| Crystal | Space group | Case | Functional | Remark | Result | experiment |
|---|---|---|---|---|---|---|
| fergusonite NbLaO4 | C2/c | +2.4% biaxial strain in the (001) plane, other dimensions held | HSE06 hybrid DFT | - | calculated band gap 5.53 eV | unstrained NbLaO4 (monoclinic fergusonite, C2/c): band gap 4.35 eV (powder, UV-vis diffuse reflectance) |
| Nb3Te | Pm-3n | - | GGA-PBEsol | - | volume 17.8 Å³/atom | - |
| SrIrGe3 | Fmm2 | - | HSE06 hybrid DFT | - | volume 20.1 Å³/atom | - |
| Be2Si2PSb3 | C2 | - | GGA-PBEsol | - | calculated smallest direct gap 0.608 eV | - |
| Cu2BeCl4 | I-42m | at 4 GPa | GGA-PBEsol | - | volume 17.6 Å³/atom | - |
| NaH | P6_3/mmc | - | r²SCAN+D4 | - | calculated band gap 3.00 eV | - |
| Sb3GaS4Te2 | Cm | - | rVV10 | - | mean distance from S to its nearest neighbour 2.447 Å | - |
| GaK3P2O8 | C2/m | - | MGGAC | - | calculated band gap 5.69 eV | - |
| GaZrCN | R3m | - | OFR2 | - | formation energy -0.51 eV/atom | - |
| In2SbSe | P4/mmm | - | WC | - | density of states within about 0.2 eV of the Fermi level 0.330 states/eV per atom | - |
| AlCd2LiS4 | I-42m | - | PET-OMat-S+D3(BJ) (machine-learned potential) | without LO-TO splitting | highest zone-center phonon 435 cm-1 | - |
| Ba2Sr2AsSbI2 | P2/m | - | PBEsol+D3(BJ) | - | calculated band gap 1.15 eV | - |
| CdBaOS | P6_3mc | - | r2SCAN meta-GGA | without LO-TO splitting | highest zone-center phonon 519 cm-1 | - |
| Al2SrO4 | P6_322 | - | r2SCAN meta-GGA | - | lowest optical phonon at the zone centre (negative if imaginary) -105.7 cm⁻¹ | - |
| Cl | P2_1/c | at 3 GPa | HSE12s | - | calculated band gap 3.74 eV | - |
| CoCu4 | C2/m | - | GGA-PBEsol | - | volume 11.1 Å³/atom | - |
| CaSiTeO6 | P-6c2 | - | r²SCAN+D3(BJ)-ATM | without LO-TO splitting | highest zone-center phonon 832 cm-1 | - |
| MoZr5C2N4 | P-6m2 | - | GGA-PBEsol | - | elastic constant C33 499.6 GPa; elastic constant C44 98.12 GPa; Poisson's ratio (Hill average) 0.280; longitudinal speed of sound in a polycrystal 7.621 km/s; transverse speed of sound in a polycrystal 4.211 km/s; elastic Debye temperature 614.7 K | - |
| Zr2Hf | P6/mmm | - | PET-OMat-S (machine-learned potential) | - | lowest optical phonon at the zone centre (negative if imaginary) 85.33 cm⁻¹ | - |
| CuMnCa3O5 | Imm2 | - | r2SCAN meta-GGA | - | formation energy -2.47 eV/atom | - |
| Cu3NaS2 | P-3m1 | - | HLE16 | - | electron effective mass 0.72 m_e | - |
| Be2Zn2TeS3 | Cm | - | SevenNet-0 (machine-learned potential) | - | formation energy -0.74 eV/atom | - |
| tetragonal rutile SnO2 | - | - | r2SCAN meta-GGA | - | volume 12.1 Å³/atom | volume 11.92 Å³/atom (diffraction) |
| Au2HgSiS3Te | Cm | +2.25% biaxial strain in the (001) plane | SCAN+rVV10 | - | volume 24.1 Å³/atom | - |
| Mg4SSe3 | Pm-3m | +0.8% uniaxial strain along [110] | GGA-PBEsol | - | calculated band gap 1.82 eV | - |
| Co2FeCu7 | Pm | - | EAM (force field) | - | bulk modulus 137 GPa | - |
| HgCd2Mg2Te5 | Imm2 | +0.8% biaxial strain in the (100) plane | MACE-MPA-0 (machine-learned potential) | - | volume 36.4 Å³/atom | - |
| Zn2Mg3S3Se2 | R3m | -2.25% uniaxial strain along [1-100], other dimensions held | r2SCAN meta-GGA | - | energy relative to the unstrained cell 3.727 meV/atom; uniaxial stress, positive in tension -2.354 GPa | - |
| AlNaRbCsH6 | F-43m | +1% biaxial strain in the (001) plane | AM05 | - | energy relative to the unstrained cell 0.397 meV/atom; mean in-plane stress, positive in tension 0.421 GPa | - |
| NbTaZrSi6 | P2 | - | HISS+SOC | - | calculated band gap 0.00 eV | - |
| Pt3Ru3MoTa | P-6m2 | - | r²SCAN+D3(BJ) | - | calculated band gap 0.00 eV | - |
| AuNa3S2 | R-3c | - | GGA-PBEsol | - | lowest optical phonon at the zone centre (negative if imaginary) 56.53 cm⁻¹; mean electronic relative permittivity 4.392; long-wavelength refractive index (mean over directions) 2.096; birefringence (extraordinary less ordinary index) 0.429 | - |